Simulation summary

According to DFT-r2SCAN, Ge3SnZr2O9 (Cmmm) (at 12 GPa) has a volume of 13 Å³/atom.

According to DFT-PBEsol, MnFe$_2$Co$_2$ (Fmmm) (remark: doubtful: it includes the strain energy of another functional's geometry) has a formation energy of 0.1 eV/atom.

According to DFT-PBE, TiSiC$_2$ (Pm) (Pm chemical order, 67% hetero-pairs) (remark: doubtful: it includes the strain energy of another functional's geometry) has an energy relative to the R3m order of 47.91 meV/atom.

At the DFT (LDA) level, GeSSe (P2$_1$/m) (lattice parameters set to SnSSe values) shows a theoretical band gap of 0.0 eV.

According to PET-OMAD-S (machine-learned potential), ordered Hf$_{0.5}$Zr$_{0.25}$Ti$_{0.25}$N (Cm) (remark: without LO-TO splitting) has a highest zone-center phonon of 581 cm-1.

According to GW (G0W0@PBE), tetragonal PbTiO$_3$ has a theoretical band gap of 3.6 eV.

According to DFT-PBE, TiPtAl$_2$ (Fm$\bar{3}$m) (lattice parameters set to TiNiAl$_2$ values) has a magnetic moment of 0.5 μB/atom.

According to DFT-PBE, ordered Ga$_{0.5}$Al$_{0.5}$N (R3m) (+1% (0001) biaxial strain) has a strain normal to the (0001) plane of -0.372 %.

According to GFN1-xTB (tight binding), MoSSe (P3m1) (+1.5% (0001) biaxial strain) (remark: doubtful: it relaxed to a cell whose proportions differ from the given one's by over 8%) has a volume of 20 Å³/atom.

At the DFT-PBE level, BaPbAl$_4$Te$_8$ (P422) shows a volume of 35 Å³/atom.

According to DFT-PBEsol, T′-La$_2$CuO$_4$ (I4/mmm) (uniaxial strain ε = +2.4% along [110]) has a volume of 14 Å³/atom. When unstrained La2CuO4 (Cmce) is measured, the volume is 13.58 Å³/atom (diffraction).

According to DFT-PBEsol, anti-CdCl2-type Cs2O (R-3m) has a volume of 34 Å³/atom. Measurements on it find a volume of 33.10 Å³/atom (diffraction).

At the PET-OMAD-S (machine-learned potential) level, ordered Mg$_{0.25}$Zn$_{0.75}$S$_{0.25}$Se$_{0.5}$Te$_{0.25}$ (Pm) shows a volume of 24 Å³/atom.

According to DFT-PBEsol, ordered Ba$_{0.5}$Sr$_{0.5}$ZrO$_3$ (P4/mmm) (-0.8% (110) biaxial strain) has a hole mass (harmonic mean over directions) of 1.223 m_e.

At the DFT-PBE level, a sheet of In4Ga2Se5S (+1.5% biaxial strain in its plane) (remark: doubtful) shows an ionization potential of 5.9 eV.

According to PET-OMat-S (machine-learned potential), Ba$_2$ZrPbO$_6$ (P4/mmm) (ε$_{biax}$ = +1% in the (110) plane, all other strains zero) has an energy relative to the unstrained cell of 2.842 meV/atom and a mean in-plane stress, positive in tension of 2.821 GPa.